{"compound": "Heusler Ru2NbAl", "method": "r2SCAN+rVV10", "bulk modulus [GPa]": 254}
{"compound": "FeCo2", "space_group": "P-3m1", "method": "DFT (r2SCAN)", "shear modulus [GPa]": 116, "Young's modulus [GPa]": 293}
{"compound": "L12 ScIr3", "space_group": "Pm-3m", "method": "DFT (r2SCAN)", "density [g/cm³]": 17.17, "energy above competing phases [meV/atom]": 6, "cohesive energy [eV/atom]": 6.99, "states at Fermi level [per eV per atom]": 1.05}
{"compound": "(110) CuAlTe2 surface", "space_group": "I-42d", "method": "r2SCAN+rVV10", "ionization potential [eV]": 5.20}
{"compound": "(201) BaAg2Te2 surface", "space_group": "Pnma", "method": "r2SCAN+rVV10", "remark": "may be polar", "surface energy [J/m²]": 0.60}
{"compound": "tetradymite-type Sb2Te2Se", "method": "hybrid DFT (HSE06)", "calculated least direct gap [eV]": 0.70, "calculated band gap with spin-orbit coupling [eV]": 0.41, "measured": "band gap 0.34 eV (296 K, optical transmission)"}
{"compound": "(20-1) Mn2RhTi2S8 surface", "space_group": "C2/m", "method": "DFT (r2SCAN)", "surface energy [J/m²]": 0.54}
{"compound": "ZrTa3C4", "space_group": "I4/mmm", "method": "DFT (LDA)", "energy of formation [eV per atom]": -0.76}
{"compound": "Zr6CoGa2", "space_group": "P-62m", "system": "compare: mixture", "method": "RPBE", "volume in RPBE [Å³ per atom]": 20.38, "formation energy in RPBE [eV per atom]": -0.399, "largest moment on an atom in RPBE [μB]": 0.00}
{"compound": "(201) tetragonal NiZn surface", "system": "spin polarisation off", "method": "DFT (r2SCAN)", "surface energy [J/m²]": 1.93}
{"compound": "SrZnAs2O7", "space_group": "P21/c", "method": "a hybrid's calculation of manganese's light (HSE06 ΔSCF on r2SCAN+U's structure, scaled to measurement)", "energy of Mn²⁺'s emission [eV]": 1.568}
{"compound": "(110) CaCuZn3 surface", "space_group": "Cmcm", "method": "r2SCAN+rVV10", "surface energy [J/m²]": 1.04}
{"compound": "(100) AlAsO4 surface", "space_group": "I-4", "method": "DFT (r2SCAN)", "ionization potential [eV]": 8.75}
{"compound": "Pd12Cu6Sb", "space_group": "R-3", "system": "(32-51) surface", "method": "DFT (r2SCAN)", "work function [eV]": 4.98}
{"compound": "Cu2MnGeSe4", "space_group": "Pmn21", "method": "DFT (r2SCAN)", "bulk modulus [GPa]": 64}
{"compound": "palmierite-type Ba3V2O8", "method": "r2SCAN+rVV10", "volume [Å³ per atom]": 15.6, "measured": "volume 15.88 Å³/atom (diffraction)"}
{"compound": "Mg2Si5N8", "space_group": "P21", "system": "(111) surface", "method": "DFT (r2SCAN)", "remark": "may be polar", "surface energy [J/m²]": 2.18}
{"compound": "Mg3Zn11", "space_group": "Immm", "system": "(123) surface", "method": "DFT (r2SCAN)", "remark": "on (123), C next to Mg and Zn, H to Zn", "energy of CH4's fragments side by side in r2SCAN [eV]": 0.76}
{"compound": "(201) CsTl3Bi2 surface", "space_group": "C2/m", "method": "DFT (r2SCAN)", "remark": "on (201), next to Bi, Cs and Tl", "barrier to splitting gaseous H2 in r2SCAN [eV]": 1.165, "energy of H2's fragments side by side in r2SCAN [eV]": 0.97, "transition-state energy for splitting H2 in r2SCAN [eV]": 1.16}
{"compound": "FeUO4", "space_group": "Pca21", "method": "r2SCAN+U", "volume [Å³ per atom]": 12.8, "measured": "FeUO4 (Pbcn): volume 12.42 Å³/atom (diffraction)"}
{"compound": "Sr3AlSb3", "space_group": "Cmce", "method": "r2SCAN+rVV10", "energy of formation [eV per atom]": -1.08}
{"compound": "Cs4TlBi3", "space_group": "P21/c", "method": "r2SCAN+rVV10", "density [g/cm³]": 6.35, "energy above competing phases [meV/atom]": 16, "cohesive energy [eV/atom]": 2.12, "states at Fermi level [per eV per atom]": 0.15}
{"compound": "LaTa2Ge2", "space_group": "I4/mmm", "method": "a learned potential, on slabs that it relaxed and DFT didn't", "mean surface energy of the equilibrium shape, from slabs that a learned potential relaxed and DFT didn't [J/m²]": 2.02, "share of the equilibrium shape on its main form of face, from slabs that a learned potential relaxed and DFT didn't [%]": 32, "flatness of the equilibrium shape, from slabs that a learned potential relaxed and DFT didn't": 1.194, "elongation of the equilibrium shape, from slabs that a learned potential relaxed and DFT didn't": 1, "sphericity of the equilibrium shape, from slabs that a learned potential relaxed and DFT didn't": 0.96}
{"compound": "La2CoGaO6", "space_group": "R-3", "method": "r2SCAN+rVV10", "energy of formation [eV per atom]": -2.84}